{"compound": "LaNbO4", "space_group": "Cmmm, no. 65", "method": "mBJ", "computed electronic band gap [eV]": 2.96, "experiment": "LaNbO4 (C2/c): optical gap 4.35 eV (from a fit that allows for excitons, at an unstated temperature, by diffuse reflectance, on a powder)"}
{"compound": "half-Heusler TiNiSi", "system": "-3.6% equibiaxial strain in (110)", "method": "r2SCAN", "computed electronic band gap [eV]": 0.71}
{"compound": "CdZn2SSe2", "space_group": "P3m1, no. 156", "method": "r2SCAN", "computed electronic band gap [eV]": 1.76}
{"compound": "Sn2HF", "space_group": "P-4m2, no. 115", "system": "6 GPa", "method": "PBE", "computed electronic band gap [eV]": 0.00}